Calculated properties

According to r2SCAN+rVV10, perovskite BaZrS$_{3}$ in Pnma, No. 62 has a V/N of 24.9 Å³/atom.
According to r2SCAN+rVV10, monoclinic Pb$_{2}$(BF$_{4}$)F$_{3}$ in Cm, No. 8 has a V/N of 14.6 Å³/atom.
According to r2SCAN, hexagonal NdPdAs in P6$_{3}$/mmc, No. 194 has a V/N of 21.5 Å³/atom.
At the r2SCAN+rVV10 level, monoclinic Ca$_{2}$P$_{2}$Se$_{6}$ in P2$_{1}$/c, No. 14 shows a V/N of 25.5 Å³/atom. Experimentally, Ca2P2Se6 (P21/c) has a volume of 24.90 Å³/atom (diffraction).
According to HSE06+D3, MgCl2 in R-3m has a V/N of 21.5 Å³/atom. In experiments on it, the volume is 21.88 Å³/atom (diffraction).
At the r2SCAN level, tetragonal Na$_{5}$GdMo$_{4}$O$_{16}$ in I4$_{1}$/a, No. 88 shows a V/N of 14.3 Å³/atom.
According to r2SCAN, orthorhombic LaTh$_{2}$Se$_{4}$ in Cmmm, No. 65 has a V/N of 29.6 Å³/atom.
At the r2SCAN level, tetragonal Ba$_{2}$Ca$_{2}$GeSbF in I4mm, No. 107 shows a V/N of 30.0 Å³/atom.
At the PBEsol level, orthorhombic Re$_{3}$B in Cmcm, No. 63 shows a V/N of 12.2 Å³/atom. As measured, Re3B (Cmcm) has a volume of 12.21 Å³/atom (diffraction).
At the r2SCAN level, fcc La in Fm-3m (no spin) shows a V/N of 36.9 Å³/atom. In experiments on La (Fm-3m), the volume is 37.30 Å³/atom (diffraction).
According to r2SCAN, rhombohedral CaSm$_{2}$CF$_{4}$ in R-3m, No. 166 has a V/N of 15.0 Å³/atom.
According to r2SCAN, Ti2Cd2O in P-3m1 has a V/N of 15.4 Å³/atom.
According to r2SCAN, anatase-type TaON has a V/N of 13.1 Å³/atom. In the lab, TaON (P21/c) shows a volume of 10.66 Å³/atom (diffraction).
According to PBE0, rock-salt ZnO has a V/N of 9.8 Å³/atom. Experiment gives ZnO (P63mc) a volume of 11.90 Å³/atom (293 K, diffraction).
According to rev-vdW-DF2, Sc2BBr2 in R-3m has a V/N of 20.9 Å³/atom.
At the r2SCAN level, BeSO4 in I-4 shows a V/N of 11.6 Å³/atom. In experiments on it, the volume is 11.59 Å³/atom (diffraction).